Calculated properties

According to r2SCAN+rVV10, TaSBr₃ [P1̄] has a net magnetic moment μ of 0.00 μ_B/atom.

According to DFT-HSE06, the potassium lanthanum telluride KLaTe₂ [R3̄m] has a net magnetic moment μ of 0.00 μ_B/atom.

According to r2SCAN+rVV10, Rb₂AgPS₄ [P1̄] has a net magnetic moment μ of 0.00 μ_B/atom.

According to r2SCAN+U+rVV10, nickel oxide hydroxide [Cm] has a net magnetic moment μ of 0.25 μ_B/atom.

At the r2SCAN+rVV10 level, silicon dioxide [I4/mcm] shows a net magnetic moment μ of 0.00 μ_B/atom.

According to DFT-HSE06, EuO [Fm-3m] has a net magnetic moment μ of 3.50 μ_B/atom. When EuO (Fm-3m) is measured, the saturation moment per atom is 3.4 μB (rock-salt).

According to DFT-r2SCAN, the sodium lithium silver oxide NaLi₂AgO₂ [Ibam] has a net magnetic moment μ of 0.00 μ_B/atom.

According to DFT-r2SCAN, Eu₂H₃Br [P3̄m1] (remark: the magnetic order is undecided) has a net magnetic moment μ of 2.33 μ_B/atom.

According to HSEsol, potassium diselenide [P6̄2m] has a net magnetic moment μ of 0.00 μ_B/atom.

According to r2SCAN+rVV10, Gd₂GeBr₂ [P3̄m1] has a net magnetic moment μ of 0.00 μ_B/atom.

At the DFT-r2SCAN level, sodium peroxide [Pa3̄] shows a net magnetic moment μ of 0.00 μ_B/atom.

According to DFT-r2SCAN, LaBiFe2O6 [Cm] has a net magnetic moment μ of 0.00 μ_B/atom.

According to DFT-r2SCAN, the rubidium dysprosium zinc telluride RbDyZnTe₃ [Cmcm] (remark: 4f moments left out) has a net magnetic moment μ of 0.00 μ_B/atom.

At the DFT-PBE level, Cu₂MnIn intermetallic [Fm3̄m] shows a net magnetic moment μ of 0.94 μ_B/atom. As measured, Cu2MnIn (Fm-3m) has a saturation moment per atom of 1 μB.

According to r2SCAN+U, the barium cobalt oxide Ba₂Co₂O₅ [C2/c] has a net magnetic moment μ of 0.00 μ_B/atom.

At the r2SCAN+U level, ordered Rb₀.₅K₁.₅MnF₆ [P4̄m2] (remark: the magnetic order is undecided) shows a net magnetic moment μ of 0.00 μ_B/atom.

At the DFT-r2SCAN level, GdRuAl₄ intermetallic [Cmcm] shows a net magnetic moment μ of 0.00 μ_B/atom.

At the DFT-r2SCAN level, the rubidium aluminum titanium oxide RbAlTiO₄ [Imm2] shows a net magnetic moment μ of 0.00 μ_B/atom.

At the DFT-r2SCAN level, M-type gadolinium tantalate shows a net magnetic moment μ of 0.00 μ_B/atom. In the lab, it shows a saturation moment per atom of 1.147 μB (powder, saturating magnetisation at 2 K and 9 T).

At the DFT-HSE06 level, SrAl₂Se₂S₂ [C2] shows a net magnetic moment μ of 0.00 μ_B/atom.

According to DFT-r2SCAN, CaCoN [P21/c] (remark: the magnetic order is undecided) has a net magnetic moment μ of 0.00 μ_B/atom.

According to DFT-PBE, the gadolinium beryllium oxide Gd₂Be₂O₅ [Cc] has a net magnetic moment μ of 0.00 μ_B/atom.

According to DFT-r2SCAN, the barium lanthanum tantalum oxide Ba₂LaTaO₆ [I4/m] has a net magnetic moment μ of 0.00 μ_B/atom.

According to r2SCAN+rVV10, K₂SbAs₃Te₂ [P1] has a net magnetic moment μ of 0.00 μ_B/atom.

At the DFT-r2SCAN level, the yttrium manganese silicide YMn₂Si₂ [I4/mmm] shows a net magnetic moment μ of 0.00 μ_B/atom.

At the r2SCAN+U level, potassium ferrite [Pnma] shows a net magnetic moment μ of 0.00 μ_B/atom.

At the DFT-PBE level, cesium nickel trichloride [P6₃/mmc] shows a net magnetic moment μ of 0.00 μ_B/atom.

At the r2SCAN+D4 level, bismuth iodide [Pnma] shows a net magnetic moment μ of 0.00 μ_B/atom.

At the r2SCAN+rVV10 level, MoOCl [P2₁/m] shows a net magnetic moment μ of 0.33 μ_B/atom.

At the DFT-r2SCAN level, the lithium cadmium antimonide LiCdSb [F4̄3m] shows a net magnetic moment μ of 0.00 μ_B/atom.

According to DFT-r2SCAN, NiCoO(CN2) [Pmn21] has a net magnetic moment μ of 0.00 μ_B/atom.

At the DFT-r2SCAN level, the lutetium gold oxide Lu₃AuO₆ [C2/m] shows a net magnetic moment μ of 0.00 μ_B/atom.